{"compound": "Heusler MnRu2Si", "space_group": "Fm-3m", "method": "PBEsol", "electronic density of states near the Fermi level (within about 0.2 eV) [states/eV per atom]": 0.581, "average v_F [10⁵ m/s]": 2.961, "spin polarization ratio near the Fermi energy [%]": 94.58, "maximum atom-resolved spin moment [μB]": 2.791}
{"compound": "trigonal MoSSnTe3", "space_group": "P3m1", "system": "on the lattice of TiMoSTe3", "method": "r2SCAN+rVV10", "electronic density of states near the Fermi level (within about 0.2 eV) [states/eV per atom]": 0.431}
{"compound": "bcc In", "method": "r²SCAN", "electronic density of states near the Fermi level (within about 0.4 eV) [states/eV per atom]": 0.457}
{"compound": "cubic Mn2O6SbSc", "space_group": "Fm-3m", "method": "r²SCAN", "remark": "not the ground state", "net spin moment [Bohr magnetons per atom]": 1.00}
{"compound": "orthorhombic Mo3W4", "space_group": "Fmm2", "system": "+1% uniaxial strain along [010]", "method": "PBEsol", "unit cell dimension a [Å]": 3.139, "lattice parameter b [Å]": 4.493, "lattice constant c [Å]": 31.05, "theoretical density [g/cm3]": 15.52, "average distance from each atom to its closest neighbor [Å]": 2.714, "shortest W–neighbor distance in the first coordination shell [Å]": 2.712}
{"compound": "BaSrZr2O6", "space_group": "P4/mmm", "system": "at 12 GPa", "method": "GW (G0W0@PBE)", "theoretical band gap E_g [eV]": 4.88}
{"compound": "cubic ClO4Tl", "space_group": "F-43m", "method": "GW (G0W0@PBE)", "theoretical band gap E_g [eV]": 7.05}
{"compound": "trigonal Al2GaInP4", "space_group": "P3m1", "system": "P3m1 order with 10% unlike pairs", "method": "PW91", "remark": "doubtful: it includes the strain energy of another functional's geometry", "relative energy taking the P3m1 atomic ordering with 40% unlike-species pairs as zero [meV/atom]": -0.694}
{"compound": "VSnSe4", "system": "sheet, +1% uniaxial strain in its plane, at right angles to a shortest lattice vector", "method": "PBEsol", "remark": "doubtful", "net spin moment [Bohr magnetons per atom]": 0.11}
{"compound": "Co2Cu", "space_group": "P-3m1", "method": "RPBE", "electronic density of states near the Fermi level (within about 0.2 eV) [states/eV per atom]": 0.668, "average v_F [10⁵ m/s]": 4.133, "spin polarization ratio near the Fermi energy [%]": -52.44, "maximum atom-resolved spin moment [μB]": 1.730}
{"compound": "orthorhombic AlB3N3P", "space_group": "Imm2", "system": "at 6 GPa", "method": "rev-vdW-DF2", "maximum first-shell bond length around nitrogen [Å]": 1.446, "relative volume change [%]": -9.720}
{"compound": "Chevrel-phase LiMo6Se8", "system": "+1% uniaxial strain along [1-100]", "method": "PBEsol", "remark": "doubtful: the cell may not be fully relaxed", "shortest Li–neighbor distance in the first coordination shell [Å]": 2.508, "maximum first-shell bond length around lithium [Å]": 2.508}
{"compound": "rhombohedral AgCu2Ni", "space_group": "R3m", "method": "EAM (force field)", "compression modulus [GPa]": 117}
{"compound": "hexagonal Si2W", "space_group": "P6_222", "system": "-1.5% biaxial strain in the (0001) plane", "method": "r²SCAN", "average volume per atom [Å^3/atom]": 13.0, "experiment": "unstrained Si2W (I4/mmm): volume 13.48 Å³/atom (diffraction)"}
{"compound": "monoclinic AlAs4In3", "space_group": "Cm", "system": "Cm order with 46% unlike pairs", "method": "PBE", "average volume per atom [Å^3/atom]": 27.9}
{"compound": "orthorhombic GeSi7", "space_group": "Pmm2", "system": "at 3 GPa", "method": "GFN1-xTB (tight binding)", "lowest zone-centre optic mode frequency (negative when imaginary) [1/cm]": 87.04}
{"compound": "monoclinic MgO3Zn2", "space_group": "Cm", "system": "-1% uniaxial strain along [010]", "method": "rigid-ion Morse (force field)", "strain energy E_s [meV/atom]": 0.369, "σ (uniaxial, tension positive) [GPa]": -1.007}
{"compound": "alpha-CdSO4", "space_group": "Pmn21", "method": "PBE0@PBE", "theoretical band gap E_g [eV]": 5.69}
{"compound": "Sc3In2N5", "space_group": "R-3m", "system": "-1% uniaxial strain along [0001]", "method": "PBEsol", "theoretical band gap E_g [eV]": 0.64}
{"compound": "triclinic Pt2SSe3", "space_group": "P-1", "method": "PBE+D3(BJ)", "formation energy from the elements [eV atom⁻¹]": -0.39}
{"compound": "orthorhombic Pb3STe2", "space_group": "Cmcm", "method": "PBEsol", "remark": "doubtful: the gap is so narrow that the bands may be inverted", "electron effective mass [m_e]": 0.15}
{"compound": "In2SeS", "space_group": "P-6m2", "method": "LDA", "average volume per atom [Å^3/atom]": 26.4}
{"compound": "tetragonal CaLa2Se4", "space_group": "I-42d", "system": "on the lattice of CaLa2S4", "method": "r²SCAN", "theoretical minimum direct band gap [eV]": 2.043}
{"compound": "tetragonal GaInN2", "space_group": "P-4m2", "system": "+4.5% uniaxial strain along [001]", "method": "SevenNet-l3i5 (machine-learned potential)", "strain energy E_s [meV/atom]": 9.690, "σ (uniaxial, tension positive) [GPa]": 5.306}
{"compound": "cubic antiperovskite AgCu3N", "method": "LDA", "remark": "doubtful: it includes the strain energy of another functional's geometry", "formation energy from the elements [eV atom⁻¹]": 0.13}
{"compound": "layered LiO2Ti", "system": "on the lattice of LiMoO2", "method": "WC", "electronic density of states near the Fermi level (within about 0.2 eV) [states/eV per atom]": 0.305, "average v_F [10⁵ m/s]": 4.784}
{"compound": "monoclinic Al3In3Ni4", "space_group": "P2/m", "system": "+2.4% uniaxial strain along [100]", "method": "PBE", "remark": "doubtful", "strain energy E_s [meV/atom]": 4.476}
{"compound": "trigonal Ga4Se3Te", "space_group": "P3m1", "system": "+1.2% uniaxial strain along [11-20]", "method": "PBE+D3(BJ)", "harmonic mean of the directional hole effective masses [m_e]": 0.139, "strain energy E_s [meV/atom]": 0.809, "σ (uniaxial, tension positive) [GPa]": 0.914}
{"compound": "orthorhombic MgSe4Sn3", "space_group": "Pmmm", "system": "at 4.5 GPa", "method": "rev-vdW-DF2", "average volume per atom [Å^3/atom]": 24.1}
{"compound": "rhombohedral Nb2Ru8TaTi", "space_group": "R3m", "method": "PET-OMat-S (machine-learned potential)", "formation energy from the elements [eV atom⁻¹]": -0.05}
{"compound": "tetragonal As2KMnRu", "space_group": "I-4m2", "method": "PBEsol", "theoretical density [g/cm3]": 5.612, "average distance from each atom to its closest neighbor [Å]": 2.607, "unit cell dimension a [Å]": 3.843, "lattice constant c [Å]": 13.82, "mean Ru-site bond distance (CN = 4) [Å]": 2.417}
{"compound": "rhombohedral Co7Mo3Ti3", "space_group": "R3m", "method": "MACE-MPA-0 (machine-learned potential)", "lowest zone-centre optic mode frequency (negative when imaginary) [1/cm]": 71.50}